First-principles data

orthorhombic Nb$_{2}$AsP in #44 (+2% biaxial strain in the (001) plane, other dimensions held) was studied in PET-OMAD-S (machine-learned potential), where its energy relative to the unstrained cell equals 16.18 meV/atom and its mean in-plane stress, positive in tension equals 7.598 GPa.

orthorhombic Zn$_{3}$PAs in #67 was studied in AM05, where its theoretical band gap equals 0.00 eV.

Within PET-OMat-S (machine-learned potential), MoWN2 in P4/mmm is found to have a formation energy of 0.02 eV/atom.

orthorhombic Al$_{3}$AsSb$_{2}$ in #44 (-1% biaxial strain in the (001) plane) was studied in PBE, where its energy relative to the unstrained cell equals 1.567 meV/atom and its mean in-plane stress, positive in tension equals -0.888 GPa.

Within PBE+D3(BJ), Ga3Al2PAs4 in R3m is found to have a volume of 22.4 Å³/atom.

Within PET-OMat-S (machine-learned potential), monoclinic TaVO$_{5}$ in #11 (+0.5% uniaxial strain along [100]) is found to have an energy relative to the unstrained cell of 0.156 meV/atom and a uniaxial stress, positive in tension of 0.712 GPa.

Within PBE, hexagonal barium silicide in #191 (at 1 GPa) (remark: without LO-TO splitting) is found to have a highest zone-center phonon of 419 cm-1. In experiments on BaSi2 (orthorhombic, Pnma), the highest zone-centre phonon is 486 cm⁻¹ (film, Raman microscopy).

hexagonal Co$_{6}$ZrSiGe$_{5}$ in #183 (at 5 GPa) was studied in PBE, where its theoretical band gap equals 0.00 eV.

trigonal Ga$_{3}$ScAl$_{2}$N$_{6}$ in #157 (+1% biaxial strain in the (0001) plane, other dimensions held) was studied in PET-OMat-S (machine-learned potential), where its energy relative to the unstrained cell equals 3.049 meV/atom and its mean in-plane stress, positive in tension equals 4.066 GPa.

trigonal GaAl$_{2}$N$_{3}$ in #156 (on the lattice of ScAl2N3) was studied in CHGNet 0.3.0+D3(BJ) (machine-learned potential), where its lowest optical phonon at the zone centre (negative if imaginary) equals 116.9 cm⁻¹.

rhombohedral Li$_{2}$TaNbO$_{6}$ in #148 was studied in HSE06@PBE, where its theoretical band gap equals 4.72 eV.

cubic barium yttrium tantalate in #225 was studied in PET-OMat-S (machine-learned potential), where its volume equals 15.5 Å³/atom.

tetragonal Cs$_{2}$Sn$_{2}$Cl$_{3}$Br$_{3}$ in #115 was studied in PBE+D3, where its theoretical smallest direct gap equals 0.643 eV. As measured, CsSnCl1.5Br1.5 (alloy, Pm-3m) has a band gap of 2.26 eV (diffuse reflectance).

Within GW (G₀W₀@PBE), alpha-trilithium nitride is found to have a theoretical smallest direct gap of 1.899 eV.

tetragonal Hf$_{4}$Zr$_{3}$C$_{3}$N$_{4}$ in #107 was studied in LDA, where its density of states within about 0.4 eV of the Fermi level equals 0.239 states/eV per atom.

Within PBE, orthorhombic perovskite barium lead oxide (+1.6% biaxial strain in the (001) plane) is found to have a lattice constant a of 6.231 Å, a lattice constant b of 8.817 Å, a lattice constant c of 6.149 Å, a density of 7.719 g/cm³, a mean distance to the nearest neighbour of 2.323 Å and a shortest distance from O to its first shell of neighbours of 2.219 Å. In experiments on BaPbO3 (Imma), a = 6.007, b = 8.476, c = 6.063 Å (diffraction, on the paper's own axes). In experiments on unstrained BaPbO3 (perovskite, Pm-3m), the density is 8.3 g/cm³.